Simulation summary

With DFT-LDA, we obtain for the (11-20) surface of Zr4AsN2S (P-6m2) (6.8 Å film) (remark: doubtful: it includes the strain energy of another functional's geometry) a surface energy of 2.08 J/m2.
With PET-OMat-S (machine-learned potential), we obtain for Cu8Ni4InSn3 (I4mm) a shear modulus (Hill average) of 35.76 GPa, a Young's modulus (Hill average) of 98.09 GPa, a highest zone-centre vibration of the computed cell of 225.8 cm⁻¹, an energy of mixing from Cu2NiSn and Cu2NiIn in the P4/nmm structure of -1.275 meV/atom, a Poisson's ratio (Hill average) of 0.371 and a longitudinal speed of sound in a polycrystal of 4.385 km/s.
Calculations on the (10-10) surface plane of Nb4W3Mo2 (P-3m1) (3.9 Å film) with r²SCAN yield a surface energy of 3.11 J/m2.
Calculations on In2AsPS4Se4 (C2) with r²SCAN yield a lattice constant a of 8.364 Å, a lattice constant b of 9.402 Å, a lattice constant c of 5.843 Å, a density of 3.910 g/cm³, a mean distance to the nearest neighbour of 2.231 Å and a mean distance from P to its 4 nearest neighbours of 2.129 Å.
With r²SCAN, we obtain for a (001) film of LaPtGa2 (about 9 Å thick (on the ordered crystal's own axes), with Al for the outermost Ga) a work function of 3.98 eV.
Calculations on a two-dimensional structure of ZrGeSeTe3 (Cmc21) (2 layers) with rVV10 yield an electron affinity of 4.26 eV.
Calculations on Dy substituting for Y in YB6 (Pm-3m) (1 in 8) with GGA-PBEsol yield a substitution energy of -0.44 eV.
Calculations on M'-YTaO4 (P2/c) with optB86b-vdW yield a calculated widest gap near the Fermi level of 4.075 eV and a calculated gap between filled and empty levels of 4.075 eV. Experiment gives it an optical gap of 5.1 eV (at an unstated temperature, from absorption and luminescence, on a powder).